DFT results

## 14H-carborundum, biaxial ε∥ = -0.75%, (10-10) plane
GLLB-SC results
calculated minimum direct band gap: 4.122 eV
lab value: unstrained SiC (cubic, F-43m): smallest direct gap = 6.0 eV (300 K)

## M'-yttrium orthotantalate
GLLB-SC results
calculated minimum direct band gap: 6.989 eV
lab value: YTaO4 (C2/c): optical gap = 5.0 eV (single crystal, absorption edge from Tauc plots of polarized transmittance)

## Zr4S5Se3, sheet
LDA results
calculated minimum direct band gap: 0.635 eV

## HfWO5 [I4mm], P = 10 GPa
HSE06@PBE results
calculated minimum direct band gap: 3.491 eV